Calculated properties

Mn5NiRhPd (space group Immm) / r²SCAN / bulk modulus B 128 GPa
RbPbI3 (space group Pnma) / r2SCAN+rVV10 / bulk modulus B 17 GPa
Te3O8 (space group C2) / r2SCAN+rVV10 / bulk modulus B 95 GPa
palladium(II) fluoride (PdF2) (space group Pbcn) / r²SCAN / bulk modulus B 92 GPa
LiTmS2 (space group R-3m) / PBE / bulk modulus B 50 GPa
SmAlO3 (space group Pnma) / PBE / bulk modulus B 179 GPa [experiment: bulk modulus 198 GPa (perovskite, isotropic aggregate)]
LiClO4 (space group I-4) / r²SCAN / bulk modulus B 8 GPa
ZrMoP (space group P-62m) / r²SCAN / bulk modulus B 206 GPa
AlB2-type magnesium diboride (space group P6/mmm) / r²SCAN / bulk modulus B 153 GPa [experiment: bulk modulus 143.9 GPa (ceramic, resonant ultrasound spectroscopy)]
SrGa4 (space group I4/mmm) / r2SCAN+rVV10 / bulk modulus B 61 GPa
YAlB4 (space group Pbam) / r²SCAN / bulk modulus B 182 GPa
Re6OsPd (space group P-6m2) / r²SCAN / bulk modulus B 366 GPa
LiAlGeO4 (space group Imma) / r²SCAN / bulk modulus B 189 GPa
CaSiP2 (space group Fdd2) / r2SCAN+rVV10 / bulk modulus B 65 GPa
Y2ScH3Te3 (space group P63/mmc) / r2SCAN+rVV10 / bulk modulus B 76 GPa
La2CuCoO6 (space group R-3) / r²SCAN / bulk modulus B 183 GPa
NaTa(BO3)2 (space group R-3) / r²SCAN / bulk modulus B 66 GPa
RbAgO2 (space group Cmcm) / r²SCAN / bulk modulus B 32 GPa
KZrVF7 (space group Pnna) / r2SCAN+U / bulk modulus B 41 GPa
CuAl2-type dimolybdenum boride, spin-restricted / r²SCAN / bulk modulus B 305 GPa [experiment: Mo2B (I4/mcm): bulk modulus 310 GPa (powder, XRD in a diamond anvil cell to 40 GPa)]
La3Ir7B2 (space group R-3m) / r²SCAN / bulk modulus B 197 GPa
Ta2ReB3 (space group Cmcm) / PBE / bulk modulus B 309 GPa
Gd4W4Os11 (space group R-3m) / r²SCAN / bulk modulus B 253 GPa
YZrRh2 (space group Fm-3m) / r²SCAN / bulk modulus B 142 GPa